Cu2InAlO4 (P-3m1), (11-20) surface, 4.6 Å film / PBE+D3 (remark: doubtful: it includes the strain energy of another functional's geometry) / surface energy γ 1.16 J m-2
Pd8PI (P-4) / MACE-MPA-0 (machine-learned potential) / average volume per atom 16.6 Å³ per atom
YLaGe2O7 (C2) / PBEsol / mean separation ⟨d⟩ between germanium and its 4 closest neighbors 1.765 Å
tetragonal strontium hafnate (I4/mcm) / rSCAN / effective mass of electrons 0.62 m0
ScTaGaAl (Pmm2) / PBEsol (remark: without LO-TO splitting) / ω_max(Γ) 316 cm-1
TiRuO3 (R3c) / revPBE / formation energy from the elements -1.91 eV atom⁻¹
Al3AsP2O12 (C2) / MACE-MPA-0+D3(BJ) (machine-learned potential) / average volume per atom 13.3 Å³ per atom
ZrGa2-type TiAl2, (010) slab, 12.1 Å film / PW91 / workfunction 4.26 eV
HfZr2CN2 (Imm2), (010) slab, 9.1 Å film / PBEsol / average nearest-neighbour interatomic distance 2.194 Å / extent of the slab's atomic coordinates along the surface normal 6.931 Å / shortest interatomic distance d_min 2.086 Å
GeSb2Se2Te2 (R3m), neutral Sb antisite on the Te site (6-fold site), 28-atom cell / rev-vdW-DF2 / avg. 1NN radial relaxation around the defect (+ outward, − inward) -0.047 Å / max. displacement of host atoms 0.395 Å
La2CdSi (Amm2), (010) surface, 4.5 Å film / PBE / electronic DOS in a window of about ±0.2 eV centered on the Fermi energy 1.271 states/eV per atom
CdZnO2 (P-4m2), neutral Cd vacancy, under -2.4% of biaxial strain in the (001) plane (on the ordered crystal's own axes), 32-atom cell, from the pure elements / PBEsol / formation energy 4.29 eV
Ge2SSe (Pmc2_1) / PBEsol / harmonic mean of the directional hole effective masses 0.433 m0
MgZnCl4 (C2/m), free-standing 2D crystal, 1 layer / LDA / effective mass of electrons 0.46 m0
CoNiAs2 (P-3m1) / r²SCAN / formation energy from the elements -0.24 eV atom⁻¹
CdCl2-type cadmium bromide, free-standing 2D crystal, 2 layers / HSE06 / ionization potential 8.03 eV
MoSeTe (P6_3mc), free-standing 2D crystal, 1 layer / optB86b-vdW (remark: doubtful) / ionization potential 5.66 eV
Y2HfSiO7 (Cm) / MACE-MPA-0 (machine-learned potential) / lowest zone-centre optic mode frequency (negative when imaginary) 89.55 cm-1
TaNbMo2P4 (Amm2), W substituting for Mo (site 1 of 2), 1 in 6 / vdW-DF-cx / electronic DOS in a window of about ±0.4 eV centered on the Fermi energy 0.423 states/eV per atom
Hf2ZrS6 (C2/m), free-standing 2D crystal, 2 layers / vdW-DF-cx / CBM depth below vacuum 5.38 eV
Cd2I3Cl (R-3m), free-standing 2D crystal, 1 layer / PBE+D3(BJ) / CBM depth below vacuum 4.03 eV
ZrTi4N5 (R-3m), neutral N vacancy (site 2 of 3), 40-atom cell / r²SCAN / electronic DOS in a window of about ±0.4 eV centered on the Fermi energy 0.404 states/eV per atom
InGaSb2 (P3m1), (11-20) slab, 4.5 Å film / PBEsol / ionization potential 5.09 eV
zinc-blende MgSe (F-43m), (110) surface, 12.6 Å film / PBE+D3(BJ)+SOC / ionization potential 6.18 eV
GeBiSbTe4 (R3m), free-standing 2D crystal, 1 layer / MS2 (remark: doubtful) / CBM depth below vacuum 4.18 eV
moganite (silica) / HSE06@PBE / calculated minimum direct energy gap 7.973 eV [lab value: SiO2 (P42/mnm): optical gap 8.75 eV (single crystal, 290 K, optical absorption threshold)]
GeSi3 (C2/m) / LDA / average volume per atom 20.3 Å³ per atom
Rb2SnO2 (P212121), (100) surface, 11.8 Å film / HSE06+D3(BJ) / CBM depth below vacuum 0.79 eV
NbWCN (P3m1), (11-20) slab, 8.7 Å film / LDA (remark: doubtful: it includes the strain energy of another functional's geometry) / surface energy γ 3.69 J m-2
monoclinic hafnium oxide (P2_1/c), N on the O site (3-fold site), 1 in 16 / SevenNet-l3i5 (machine-learned potential) / substitutional energy 5.35 eV
rutile GeO2 (P42/mnm) / PBE0@PBE / calculated minimum direct energy gap 4.301 eV [lab value: band gap 4.68 eV (rutile, 10 K, optical absorption)]
In2SeS (R3m) / PBE+D3(BJ) / incompressibility 28 GPa